Calculated properties

r2SCAN gives the Mg₅ZnO₆ (010) surface (space group Cmmm) (12.7 Å film) a valence band maximum below the vacuum level of 4.47 eV. r²SCAN+D3(BJ) gives an atomically thin sheet of rhombohedral bismuth triselenide (1 layer) a valence band maximum below the vacuum level of 6.19 eV. HSE06 gives a thin film exposing the (110) face of InSb (indium(III) antimonide) (about 9 Å thick) a valence band maximum below the vacuum level of 4.96 eV. HSE06 predicts that an atomically thin sheet of Sn₂GeSe₆ (space group C2/m) (2 layers) (remark: doubtful: the step to a band edge, which was taken from another method's bands, may not hold here) has a valence band maximum below the vacuum level of 6.30 eV. PW91 predicts that an atomically thin sheet of PbFI (under +1.5% of biaxial strain in its plane) has a valence band maximum below the vacuum level of 6.67 eV. PBE predicts that the In₃PAs₂ (11-20) surface (space group P3m1) (6.5 Å film) has a valence band maximum below the vacuum level of 5.02 eV. HSE06 gives an atomically thin sheet of InAlS₂ (remark: doubtful) a valence band maximum below the vacuum level of 7.34 eV. PBE+D3(BJ) gives the Be₂Cd₃S₄Te (100) surface (space group I-4m2) (3.9 Å film) a valence band maximum below the vacuum level of 4.37 eV. Experimentally, the (110) surface of GaP (F-43m) has an ionisation energy of 5.98 eV (single crystal, (110) face, 1x1 surface). HSE06@PBE gives the cubic gallium(III) phosphide (110) surface (5.8 Å film) a valence band maximum below the vacuum level of 5.85 eV. PBEsol predicts that the PbCl2-type thorium(IV) sulfide (001) surface (space group Pnma) (17.1 Å film) has a valence band maximum below the vacuum level of 5.06 eV. In the lab, SiO2 (amorphous) shows an ionisation energy of 9.4 eV. RPBE predicts that the (001) surface of stishovite (silicon dioxide) (space group P4₂/mnm) (4.0 Å film) has a valence band maximum below the vacuum level of 6.84 eV. Experiment gives MoS2 (2H monolayer, P63/mmc) an ionisation energy of 6.02 eV (monolayer, UPS). r2SCAN predicts that an atomically thin sheet of 3R-molybdenum(IV) sulfide (space group R3m) (1 layer) has a valence band maximum below the vacuum level of 6.11 eV. r2SCAN predicts that the (11-20) surface of BeZn2S2Se (space group P3m1) (3.7 Å film) has a valence band maximum below the vacuum level of 6.52 eV. r2SCAN gives the (10-10) surface of MgS (magnesium sulphide) (space group P6₃mc) (7.0 Å film) a valence band maximum below the vacuum level of 6.93 eV. PBE predicts that the Mg₂AsI (11-20) surface (space group R3m) (4.5 Å film) has a valence band maximum below the vacuum level of 5.24 eV. PBEsol predicts that the (100) surface of HfO₂ (hafnium dioxide) (space group Pca2₁) (7.8 Å film) has a valence band maximum below the vacuum level of 7.24 eV. HSE06 predicts that a neutral hafnium monovacancy in a sheet of HfSSe (36-atom cell) has a valence band maximum below the vacuum level of 6.62 eV. HSE06 gives a sheet of Zr2Se3S (space group Cm) (2 layers) (remark: doubtful) a valence band maximum below the vacuum level of 6.13 eV. As measured, TiO2 (P42/mnm) has an ionisation energy of 7.57 eV (single crystal, (001) face, UPS work function plus XPS valence-band edge). HSE06 predicts that the titania-II (001) surface (9.8 Å film) has a valence band maximum below the vacuum level of 8.02 eV. LDA gives the NaLiSb₂Se₄ (010) surface (space group Cm) (11.5 Å film) a valence band maximum below the vacuum level of 4.97 eV. When CsCl (Pm-3m) is measured, the ionisation energy is 7.71 eV (photoelectric threshold). PBEsol gives the (110) surface of alpha-CsCl (space group Pm-3m) (11.5 Å film) a valence band maximum below the vacuum level of 5.46 eV. LDA predicts that the Sc₃InN₄ (11-20) surface (space group R-3m) (6.5 Å film) has a valence band maximum below the vacuum level of 4.15 eV. PBEsol gives an atomically thin sheet of Pt₄S₄TeSe₃ (remark: doubtful) a valence band maximum below the vacuum level of 6.24 eV. HSE06@PBE gives an atomically thin sheet of In₃GaTeSe₃ (space group Cm) (1 layer) (remark: doubtful) a valence band maximum below the vacuum level of 6.35 eV. r2SCAN predicts that the KSbS₂ (001) surface (space group C2/c) (8.9 Å film) has a valence band maximum below the vacuum level of 4.84 eV. LDA predicts that the (100) surface of ScAlO₃ (scandium orthoaluminate) (space group C2/m) (18.5 Å film) has a valence band maximum below the vacuum level of 6.78 eV. PBEsol predicts that the Ga₄Al₂Sb₃As₃ (010) surface (space group Cm) (18.8 Å film) has a valence band maximum below the vacuum level of 4.66 eV. LDA predicts that an atomically thin sheet of SnPtS₄ (space group P2/m) (2 layers) has a valence band maximum below the vacuum level of 6.27 eV. r²SCAN+D4 gives the KAuS (100) surface (space group Cmcm) (12.5 Å film) a valence band maximum below the vacuum level of 4.60 eV. HSE06@PBE gives the (100) surface of behierite (BTaO₄) (9.3 Å film) a valence band maximum below the vacuum level of 8.49 eV. PBE predicts that the w-indium(III) nitride (11-20) surface (5.4 Å film) has a valence band maximum below the vacuum level of 5.20 eV. HSE06+D3(BJ)-ATM predicts that the MgZnSe₂ (11-20) surface (space group R3m) (12.2 Å film) has a valence band maximum below the vacuum level of 6.57 eV.